PBE+D3(BJ) run on zinc-blende CdSe (F-43m), (110) surface, 6.4 Å film finished: calculated smallest valence-to-conduction band gap at the same k-point = 1.493 eV [expt.: bulk CdSe (zincblende, F-43m): band gap = 1.7 eV (300 K)]
DFT-LDA run on Ni2GeSi (Pmc21) finished: DOS near E_F (about ±0.2 eV) = 0.309 states/eV per atom
GGA-PBE run on Mo3InSe3(0001) surface (P63/m, #176), 11.2 Å thick finished: work function Φ = 4.51 eV
r2SCAN+SOC run on WSi3C4 (P3m1, #156) finished: calculated band gap = 0.00 eV
GGA-PBEsol run on Pb2SSe (Pmm2, #25) (remark: doubtful: the gap is so narrow that the bands may be crossed or inverted) finished: calculated band gap = 0.14 eV [expt.: PbS0.5Se0.5 (alloy, Fm-3m): band gap = 0.33 eV (300 K)]
MACE-MPA-0 (machine-learned potential) run on AlPb (C2/m), (100) surface, 5.3 Å film finished: E_surf = 0.37 J m⁻²
GGA-PBE run on SnO2, (001) film, about 8 Å thick, with Si for the outermost Sn finished: calculated smallest valence-to-conduction band gap at the same k-point = 0.541 eV
vdW-DF-C09 run on NbWTe4 (Cm) (remark: doubtful: it includes the strain energy of another functional's geometry) finished: E_form = -0.18 eV per atom
GGA-PBE run on GeSiN2O (Cm, #8), point defect Al_Si, Al doping level: 16.7% finished: total spin moment m_s of the cell = 1 Bohr magnetons, highest spin magnetic moment among all atomic sites = 0.239 Bohr magnetons
GGA-PBE run on AuIn2(110) surface (Fm-3m, #225), 4.7 Å thick finished: work function Φ = 4.09 eV
optB86b-vdW run on ferroelectric LiNbO3(11-20) surface (R3c, #161), 10.1 Å thick finished: calculated band gap = 3.11 eV [expt.: bulk LiNbO3 (trigonal, R3c): band gap = 4.2 eV (single crystal)]
GGA-PBEsol run on BeNi (Pm-3m), (110) surface, 11.0 Å film finished: work function Φ = 5.27 eV
GGA-PBEsol run on Pb2Sn4Se3Te3 (P2/m), (110) surface, 3.8 Å film finished: electron affinity (EA) = 4.19 eV
GGA-PBE run on dolomite-type CaB2SnO6 finished: calculated band gap = 3.93 eV
GGA-PBEsol run on D022 NbAl3 (I4/mmm), Ge substituting for Al (site 2 of 2), 1 in 27 finished: DOS near E_F (about ±0.4 eV) = 0.163 states/eV per atom
r2SCAN+rVV10 run on wurtzite SiC(10-10) surface, 8.0 Å film with H-terminated surfaces finished: ionisation energy = 5.19 eV
GGA-PBEsol run on Ni2MnGa(100) surface (I4/mmm, #139), 5.6 Å thick finished: DOS near E_F (about ±0.2 eV) = 0.678 states/eV per atom, spin polarisation of the electronic states near the Fermi level = -30.41 %, highest spin magnetic moment among all atomic sites = 3.660 Bohr magnetons
SevenNet-0 (machine-learned potential) run on C49 TiSi2(001) surface (Cmcm, #63), 7.2 Å thick finished: E_surf = 1.41 J m⁻²
rigid-ion Morse (force field) run on ZrTiO4 (P2/c), (001) surface, 7.6 Å film finished: E_surf = 1.44 J m⁻²
optB88-vdW run on SrLa (P-6m2, #187) finished: calculated band gap = 0.00 eV
GGA-PBEsol run on NiAuSn2(10-10) surface (P-3m1, #164), 10.9 Å thick finished: DOS near E_F (about ±0.2 eV) = 0.611 states/eV per atom
GGA-PBE run on TaS2, point defect v_S^{×} in a sheet, +4% in-plane biaxial strain, 36-atom supercell (remark: doubtful: the moment doesn't fit the electron count, so bands are partly filled on this k-mesh) finished: calculated energy gap between occupied and unoccupied states = 0.000 eV
GGA-PBEsol run on D019 Mg3Sn(0001) surface, 13.0 Å thick finished: work function Φ = 3.65 eV
GGA-PBEsol run on In3BN4 (P-43m, #215) finished: atomic volume = 12.4 A^3/atom
GGA-PBEsol run on beta-W-type Nb3In, point defect B_i^{×}, calculated in a cell of 32 atoms finished: DOS near E_F (about ±0.4 eV) = 1.087 states/eV per atom
WC run on CoAg (R-3m), (11-20) surface, 8.1 Å film finished: magnetization M = 0.88 μ_B/atom
GGA-PBEsol run on Si2CGe (P3m1, #156), point defect Ge_Si^{×} (4-fold site), 36-atom supercell, referenced to the pure elements finished: formation energy E_f = 0.54 eV
PBE+D4 run on SrCaSbI (P4/mmm), (110) surface, 9.9 Å film finished: E_surf = 0.38 J m⁻²
GGA-PBE run on ScCdInO4 (R3m) finished: lowest Γ-point phonon frequency excluding acoustic modes (imaginary reported as negative) = 57.78 cm⁻¹
GGA-PBE run on Sc5InN6(100) surface (C2/m, #12), 9.5 Å thick finished: electron affinity (EA) = 2.56 eV
HSE06@PBE run on 2H-WS2, ultrathin sheet, 1-layer finished: calculated smallest valence-to-conduction band gap at the same k-point = 2.412 eV [expt.: WS2 (P63/mmc): smallest direct gap = 1.97 eV (roughly, as the A exciton's energy, at an unstated temperature, by spectroscopic ellipsometry, on exfoliated multilayer flakes)]
GGA-PBEsol run on ScCuSi (P-62m, #189) finished: DOS near E_F (about ±0.4 eV) = 0.248 states/eV per atom